Simulation summary

| Formula | Space group | Case | Theory | Remark | Result | experiment |
|---|---|---|---|---|---|---|
| Mg₅Co₆Al | Immm | - | PBEsol | - | longitudinal sound velocity vl (polycrystalline) 5.640 km/s; polycrystalline transverse sound velocity 3.144 km/s; θD from elastic constants 441.3 K | - |
| Y₃Sc₃RhPbSi | P-6 | biaxially strained by -3.6% in the (0001) plane, cell otherwise fixed | AM05 | doubtful: the average over energy may be far from the value at the Fermi level itself, and can even change the other way | density of states within about 0.2 eV of the Fermi energy 1.031 states/eV per atom | - |
| Mg₂HfPb | P4/mmm | - | PET-OMAD-S (machine-learned potential) | - | volume per atom 21 Å3/atom | - |
| Sr3ZnS4 | P4/mmm | - | PET-OMat-S+D3(BJ) (machine-learned potential) | - | single-crystal elastic constant C44 23.63 GPa; Poisson's ratio (Hill) 0.252; longitudinal sound velocity vl (polycrystalline) 5.018 km/s; polycrystalline transverse sound velocity 2.891 km/s; θD from elastic constants 328.4 K | - |
| RhGe | Pnma | sheared by +0.75% between the [010] and [001] axes | LDA | - | calculated Eg 0.0 eV | unstrained RhGe (B31 (MnP type), Pnma): band gap = 0 eV (a metal, no gap) |
| MnFe₅GeGa | Amm2 | - | PBEsol | - | density of states within about 0.2 eV of the Fermi energy 0.854 states/eV per atom; electron spin polarization in an energy window around EF 13.22 %; maximum site-projected spin moment 2.155 μ_B | - |
| Ti2Ta5 | I4/mmm | - | LDA | - | calculated Eg 0.0 eV | - |
| TiMo6 | Fmmm | - | PBEsol | - | wavenumber of the lowest-lying optical phonon at the Brillouin zone centre (negative if imaginary) 63.05 cm⁻¹ | - |
| 2H-VS₂ | P6₃/mmc | - | LDA | doubtful | relative energy (octahedral 1T polymorph taken as zero) 0.41 meV per atom | - |
| KBe₂BO₃H₂ | R32 | lattice parameters set to KBe₂BO₃F₂ values | r²SCAN | - | calculated Eg 5.2 eV | - |
| Cu₂ZnGaTe₄ | I-4 | - | PBEsol | - | density of states within about 0.2 eV of the Fermi energy 0.414 states/eV per atom; arithmetic mean of the Voigt and Reuss shear moduli 20.08 GPa; polycrystalline Young's modulus (Hill) 53.92 GPa; single-crystal elastic constant C11 73.89 GPa; single-crystal elastic constant C12 48.58 GPa; single-crystal elastic constant C13 48.56 GPa | - |
| La₂WO₆ | Pmn2₁ | (001) biaxial strain, ε = -2.25% | TASK | - | calculated Eg 3.8 eV | - |
| CH3N3O2S | P-1 | at 1.5 GPa | r2SCAN+D3(BJ) | - | cell length a 5.476 Å; lattice constant b 5.729 Å; cell length c 7.277 Å; ρ_calc 1.973 g/cm³; mean NN distance 1.213 Å; minimum first-shell coordination distance d_min of O 1.433 Å | CH3N3O2S (P-1): a = 5.624, b = 5.95, c = 7.633 Å (single crystal, 120 K, single-crystal X-ray diffraction, on the paper's own axes) |
| In₇P₄As₃ | R3m | R3m ordered phase, 29% dissimilar pairs | GFN1-xTB (tight binding) | - | arithmetic mean of the Voigt and Reuss shear moduli 19.47 GPa; polycrystalline Young's modulus (Hill) 52.79 GPa; single-crystal elastic constant C11 91.27 GPa; single-crystal elastic constant C12 47.99 GPa; single-crystal elastic constant C13 42.92 GPa; single-crystal elastic constant C33 98.21 GPa | - |
| BaAg2 | P6/mmm | - | mBEEF | - | volume per atom 31 Å3/atom | BaAg2 (Imma): volume = 28.16 Å³/atom (diffraction) |
| MoRu | Pm-3m | - | SCAN | - | total magnetic moment per atom 0.5 μB per atom | - |
| Ga₃PAs₂ | Immm | - | PBEsol | - | density of states within about 0.2 eV of the Fermi energy 0.498 states/eV per atom | - |
| TiNi₄Cu₅ | P4/mmm | lattice parameters set to TiNi₄Al₅ values | PBEsol | - | density of states within about 0.2 eV of the Fermi energy 1.396 states/eV per atom; maximum site-projected spin moment 0.048 μ_B | - |
| Rb₂O | Pnma | lattice parameters set to K₂O values | HSE06 | - | calculated Eg 4.3 eV | - |
| IrPtGe₂Si₂ | R-3m | biaxially strained by +2.4% in the (0001) plane, cell otherwise fixed | r²SCAN | - | mean NN distance 2.551 Å; minimum first-shell coordination distance d_min of Ge 2.567 Å; longest Ge–neighbour distance in the first coordination sphere 2.578 Å | - |
| PdNiInBi | P4mm | - | r²SCAN | - | density of states within about 0.2 eV of the Fermi energy 0.421 states/eV per atom; mean Fermi velocity ⟨vF⟩ 5.737 10⁵ m/s | - |
| scheelite-type BaWO₄ | - | (100) biaxial strain, ε = +2% | M05 | - | calculated direct gap Eg,dir 7.585 eV | - |
| In₂AlSe₄ | I-4 | (001) biaxial strain, ε = +1.5% | PBEsol | - | density of states within about 0.2 eV of the Fermi energy 0.326 states/eV per atom; E(ε) − E(0) 0.640 meV per atom; average of the two in-plane principal stresses (tension taken as positive) 0.213 GPa | - |
| GeCl₃ | R-3 | at p = 3 GPa | GW (G₀W₀@HSE06) | - | optical absorption threshold at 10 per micron 6.905 eV; 589 nm extinction coefficient 0.000 | - |